We ran MACE-MPA-0 (machine-learned potential) on scandium orthophosphate (ScPO4) [P6222] and found that its min. optical phonon freq. at Γ (imag. as negative) is -57.82 1/cm.
We ran DFT-r2SCAN on CsNa2AsSe4 [I-42m] and found that its formation energy is -0.89 eV atom⁻¹.
We ran DFT-HSE06 on Ca2Al3GaSe8 [Pm] and found that its D_calc is 4.025 g/cc, its average nearest-neighbor distance ⟨d_NN⟩ is 2.499 angstrom, its a is 6.182 angstrom, its lattice constant b is 10.69 angstrom, its unit cell dimension c is 6.187 angstrom and its cell angle beta (conventional cell) is 119.5 degrees.
When LiHgSeH [R-3m] is calculated with DFT-r2SCAN, the effective mass of electrons is 0.16 mₑ.
We ran DFT-r2SCAN on Ti6O [P-31c] (+2.4% biaxial strain in the (10-10) plane) and found that its unit cell dimension c is 9.689 angstrom, its D_calc is 4.601 g/cc, its average nearest-neighbor distance ⟨d_NN⟩ is 2.105 angstrom, its smallest first-neighbour distance of titanium is 2.096 angstrom, its distance from titanium to the furthest atom in its first coordination sphere is 2.120 angstrom and its strain component in the direction normal to (10-10) is -2.432 %. In the lab, unstrained Ti6O (P-31c) shows a = 5.14, c = 9.48 Å (diffraction).
When CaSnO3 [R-3] (+0.75% shear strain between [1-100] and [11-20]) is calculated with DFT-PBEsol, the calculated E_g (direct) is 3.330 eV.
When BaCaSnBiO6 [F-43m] (on the lattice of BaSrSnBiO6) is calculated with DFT-r2SCAN, the DOS within ~0.2 eV of E_F is 0.108 states/eV per atom.
When Mo2ZnO4 [Fd-3m] (-1.5% uniaxial strain along [110]) is calculated with PET-MAD-S 1.6 (machine-learned potential), the atomic volume is 11.1 Å³/atom.
When ScCrFe2C [P4/mmm] is calculated with PBEsol+SOC, the DOS within ~0.2 eV of E_F is 0.998 states/eV per atom, the highest spin moment of any atom is 1.356 Bohr magnetons and the largest absolute orbital contribution to an atom's magnetic moment is 0.021 Bohr magnetons.
We ran DFT-r2SCAN on Ca2Ir4ZnSn3 [P-4m2] and found that its bulk modulus B_0 is 122 GPa.
We ran rev-vdW-DF2 on HRhS2 [Pmn21] (+0.8% biaxial strain in the (010) plane) and found that its calculated E_g (direct) is 0.446 eV.
We ran PBEsol+DMFT on HfCr4Al3 [P4/mmm] (on the lattice of TaCr4Al3) and found that its maximum long-time d-shell magnetic moment in the paramagnetic phase is 2.591 Bohr magnetons and its largest equal-time local magnetic moment of any d shell is 3.069 Bohr magnetons.